Computed values

## InGa4Al3Sb6As2 [Pm]
DFT (PBEsol) results
unit-cell parameter a: 7.426 Å
b lattice parameter: 4.290 Å
length of lattice vector c: 14.21 Å

## beta-zirconium nitride iodide
PBE+D3(BJ) results
unit-cell parameter a: 3.707 Å
length of lattice vector c: 31.21 Å
D_calc: 6.227 g/cm3
average nearest-neighbour interatomic distance: 2.456 Å
mean layer spacing: 10.40 Å
expt.: a = 3.718, c = 31.381 Å (single crystal, single-crystal X-ray diffraction); ZrNI (FeOCl type, Pmmn): density = 5.31 g/cm³ (X-ray density, X-ray powder diffraction)